First-principles data

r²SCAN run on AlBNP (No. 156) finished: electron effective mass = 0.42 m0
PBE run on HfO4Zr (No. 11) (remark: doubtful) finished: mh* (harmonic average over directions) = 1.293 m0
PBE run on GaBP2 (R3m), -1% biaxial strain in the (0001) plane finished: strain along the (0001) plane normal = 0.333 %
PBE+U run on CoLa2O10Ti3 (No. 119) finished: a = 3.840 Å, c = 27.46 Å
LDA run on WMoP2I2 (Pmc21), -4.5% biaxial strain in the (010) plane finished: electronic density of states near the Fermi level (within about 0.4 eV) = 0.586 states/eV per atom
PET-MAD-S 1.6 (machine-learned potential) run on rutile-type IrO2, +2% biaxial strain in the (110) plane, other dimensions held finished: energy difference ΔE with respect to the unstrained lattice = 18.54 meV per atom, ⟨σ∥⟩ (tension positive) = 12.71 GPa
SevenNet-0 (machine-learned potential) run on AsErLaP (No. 160) finished: volume = 25.7 A^3/atom
PBE run on Ca3Ag3P2As (P-6) finished: compression modulus = 65 GPa
SevenNet-l3i5+D3(BJ) (machine-learned potential) run on CaBaSn2O6 (P4/mmm) (remark: without LO-TO splitting) finished: highest optical phonon frequency at Γ = 777 1/cm
PBE run on As7Ga4In3 (No. 160) finished: volume = 26.3 A^3/atom
GW (G0W0 from PBE) run on GaIn3P4 (No. 215), -2.4% uniaxial strain along [110] finished: calculated minimum direct band gap = 1.303 eV; vs experiment: In0.75Ga0.25P (P63mc): band gap = 1.6 eV (nanostructure, 10 K, photoluminescence assigned to band-to-band emission)
PBE run on Fe3Sb (No. 221) finished: E_form = 0.13 eV per atom
PBE0 run on Al3N4Sc (No. 221), at 8 GPa finished: calculated band gap = 4.11 eV
PBE run on C5Er4Ni2 (No. 25) finished: a = 3.587 Å, unit-cell edge length b = 11.53 Å, c = 3.671 Å
PBE run on scheelite-type KO4Ru, +1.5% biaxial strain in the (110) plane finished: magnetic moment per atom = 0.16 μ_B/atom
HSE06@PBE run on HgP4 (No. 92) finished: calculated band gap = 0.94 eV
WC run on SeY (No. 225), on the lattice of YS finished: electronic density of states near the Fermi level (within about 0.2 eV) = 0.416 states/eV per atom, average Fermi velocity = 9.737 10⁵ m/s
PBEsol run on cubic ZrO2 (Fm-3m) finished: density = 6.290 g/cm³; vs experiment: density = 5.9 g/cm³ (cubic, stabilised with CaO)
MACE-MPA-0 (machine-learned potential) run on Al2As6Ga3In (No. 157), -0.8% biaxial strain in the (0001) plane finished: volume = 24.3 A^3/atom
PBEsol run on Bi2NbTa (No. 44) finished: volume = 22.4 A^3/atom
r²SCAN+D3(BJ) run on HfPtS4 (No. 10) finished: mh* (harmonic average over directions) = 0.666 m0
PBEsol run on Ni2Pt (No. 10), +0.5% biaxial strain in the (001) plane finished: first-shell Ni bond distance (max.) = 2.754 Å, strain along the (001) plane normal = -0.353 %
LDA (VWN) run on MoTaW2 (No. 47) finished: electronic density of states near the Fermi level (within about 0.2 eV) = 0.418 states/eV per atom, average Fermi velocity = 7.547 10⁵ m/s
PBEsol run on MgO4Zn3 (No. 8) finished: volume = 11.8 A^3/atom